HSE06 gives the $\mathrm{As_{O}}$ defect (site 2 of 2) in Ag$_{4}$TeO$_{4}$S (P2$_{1}$3, #198) (1 out of 16) a calculated widest gap near the Fermi level of 0.369 eV and a calculated gap between filled and empty levels of 0.000 eV.

HSE06 gives Al$_{2}$Ru (Fddd, #70) a calculated widest gap near the Fermi level of 0.610 eV and a calculated gap between filled and empty levels of 0.610 eV. In the lab, it shows a band gap of 0.3 eV (polycrystal, 95% dense, Arrhenius fit of resistivity above 500 K).

r2SCAN predicts that a neutral Ga vacancy (site 2 of 3) in In2Ga3P4As (Cm) (30-atom cell) has a calculated widest gap near the Fermi level of 1.305 eV and a calculated gap between filled and empty levels of 0.000 eV.

rev-vdW-DF2 gives the $\mathrm{Li_{Mg}}$ defect in RuMg$_{2}$H$_{4}$ (Cmcm, #63) (1 out of 16) a calculated widest gap near the Fermi level of 0.778 eV and a calculated gap between filled and empty levels of 0.000 eV.